First-principles data

cubic TiPd₂Ag (Fm-3m) was studied in PET-OMAD-S (machine-learned potential) (remark: doubtful: the cell is unstable against strain in DFT), where its elastic constant C11 equals 130.3 GPa, its elastic constant C12 equals 185.5 GPa and its elastic constant C44 equals 75.36 GPa.
trigonal NiAl₂ (P-3m1) (-0.8% uniaxial strain along [0001]) was studied in PET-MAD-S 1.6 (machine-learned potential) (remark: without LO-TO splitting), where its highest zone-center phonon equals 387 cm⁻¹.
Within DFT (PBE), Ga3AlP3As (Cm) (-1.5% biaxial strain in the (001) plane) is found to have a longest distance from P to its first shell of neighbours of 2.397 Å and a strain normal to the (001) plane of 1.062 %.
Within DFT (PBEsol), NiAs-type molybdenum mononitride (P6₃/mmc) (+1.5% uniaxial strain along [1-100]) is found to have a density of states within about 0.2 eV of the Fermi level of 0.468 states/eV per atom, a mean Fermi velocity of 6.909 10⁵ m/s, an energy relative to the unstrained cell of 3.228 meV/atom and a uniaxial stress, positive in tension of 7.101 GPa.
orthorhombic ordered SnS₀.₂₅Se₀.₃₇₅Te₀.₃₇₅ (Pmm2) (+1% biaxial strain in the (010) plane) was studied in DFT (PBE), where its longest distance from Te to its first shell of neighbours equals 3.425 Å and its strain normal to the (010) plane equals -0.633 %.
Within DFT (r2SCAN), monoclinic PbGeSiO₆ (P2) (remark: doubtful: it includes the strain energy of another functional's geometry) is found to have a formation energy of -1.73 eV per atom.
demicheleite-(Br) (bismuth thiobromide) (+1.5% uniaxial strain along [010]) was studied in PBE+D3(BJ), where its hole mass (harmonic mean over directions) equals 0.742 m_e, its energy relative to the unstrained cell equals 0.835 meV/atom and its uniaxial stress, positive in tension equals 0.669 GPa.
Within DFT (PBE), cubic SiC₇ (P-43m) is found to have a lattice constant a of 3.811 Å, a density of 3.364 g/cm³, a mean distance to the nearest neighbour of 1.635 Å, a shortest distance from C to its first shell of neighbours of 1.616 Å and a longest distance from C to its first shell of neighbours of 1.764 Å.
monoclinic TaSbO₅ (Pm) (-4.5% biaxial strain in the (001) plane) was studied in SevenNet-l3i5 (machine-learned potential), where its volume equals 13.1 Å³ per atom.
orthorhombic Li₂AgBi (Cmcm) was studied in DFT (r2SCAN), where its formation energy equals -0.37 eV per atom.
Within LAK, W3MoO12 (P4/mmm) (remark: doubtful) is found to have an electron effective mass of 0.26 electron masses.
IrCo3GeSi3 (R3) (at 6 GPa) was studied in DFT (PBEsol), where its lattice constant a equals 6.325 Å, its lattice constant c equals 7.859 Å, its density equals 9.622 g/cm³, its mean distance to the nearest neighbour equals 2.333 Å, its shortest distance from Si to its first shell of neighbours equals 2.322 Å and its longest distance from Si to its first shell of neighbours equals 2.908 Å.
Within DFT (PBE), an isolated sheet of CdSiSeTe₂ (+0.5% uniaxial strain in its plane, at right angles to a shortest lattice vector) (remark: doubtful) is found to have a density of states within about 0.2 eV of the Fermi level of 0.369 states/eV per atom.
orthorhombic HfSn₃O₈ (Pmmm) (+4.5% biaxial strain in the (010) plane) was studied in DFT (PBEsol) (remark: doubtful), where its mean electronic relative permittivity equals 5.095 and its long-wavelength refractive index (mean over directions) equals 2.257.
tetragonal ordered Ba₀.₅Sr₀.₅Hf₀.₅Ti₀.₅O₃ (P4/nmm) was studied in DFT (r2SCAN), where its elastic constant C33 equals 345.2 GPa and its elastic constant C44 equals 106.1 GPa.
In2SbAs (P-4m2) was studied in DFT (PBEsol), where its volume equals 31.4 Å³ per atom.
Within DFT (PBE), InWO2 (R-3m) is found to have a volume of 14.2 Å³ per atom.
Within DFT (PBEsol), trigonal ordered HgS₀.₅Te₀.₅ (P3m1) (remark: doubtful) is found to have a volume of 30.0 Å³ per atom.
InGaN2 (I-42d) was studied in HSE03, where its calculated smallest direct gap equals 1.162 eV. In experiments on In0.5Ga0.5N (alloy, wurtzite, P63mc), the band gap is 1.75 eV (film, 295 K, optical absorption).
Within PBE+D3(BJ), cubic Na₂Cd₃Te₄ (P-43m) is found to have a bulk modulus of 31 GPa.
Within DFT (PBEsol), La3YO6 (Pm) (-1% biaxial strain in the (001) plane) (remark: doubtful) is found to have a hole mass (harmonic mean over directions) of 1.528 m_e.
ThAu2Al2 (P4/nmm) (+1.5% biaxial strain in the (110) plane) was studied in optB86b-vdW, where its density of states within about 0.2 eV of the Fermi level equals 0.418 states/eV per atom, its energy relative to the unstrained cell equals 5.332 meV/atom and its mean in-plane stress, positive in tension equals 2.766 GPa.
Within DFT (r2SCAN), Li2BaTa2O7 (I4/mmm) (+1.5% uniaxial strain along [110]) is found to have a volume of 12.1 Å³ per atom.
Within Buckingham (force field), TiO2(B) (C2/m) (+0.75% uniaxial strain along [010]) is found to have a volume of 12.0 Å³ per atom. In experiments on unstrained TiO2 (P42/mnm), the volume is 10.39 Å³/atom (diffraction).
Within DFT (PBE), cubic Ba₂ZrSnO₆ (Fm-3m) is found to have a static dielectric constant of 28.0.
A sheet of SnZrS4 was studied in revPBE (remark: doubtful: it includes the strain energy of another functional's geometry), where its formation energy equals -0.87 eV per atom.
Within SevenNet-l3i5 (machine-learned potential), trigonal InGaAlN₃ (P3m1) is found to have an elastic constant C44 of 60.76 GPa.
Within DFT (PBE), HfSiC2 (P63mc) is found to have an electron effective mass of 0.31 electron masses.
tetragonal TiNbRu₄Al₂ (P4/mmm) (+1% biaxial strain in the (001) plane) was studied in DFT (r2SCAN), where its density of states within about 0.2 eV of the Fermi level equals 0.616 states/eV per atom, its energy relative to the unstrained cell equals 3.513 meV/atom and its mean in-plane stress, positive in tension equals 4.150 GPa.
Within HSE06@PBE, tetragonal Sr₂BiNbO₆ (I4/m) (at 7.5 GPa) is found to have a calculated smallest direct gap of 3.294 eV.
Within DFT (PBEsol), trigonal ordered Cd₀.₅Zn₀.₅Se (P3m1) is found to have a volume of 25.1 Å³ per atom.
Within Tersoff (force field), monoclinic ordered Si₀.₅Ge₀.₅ (Cm) (+1.6% biaxial strain in the (010) plane, other dimensions held) (remark: without LO-TO splitting) is found to have a highest zone-center phonon of 491 cm⁻¹. When Si0.5Ge0.5 (diamond-type random alloy, Fd-3m) is measured, the highest zone-centre phonon is 490 cm⁻¹ (film, 300 K, Raman scattering).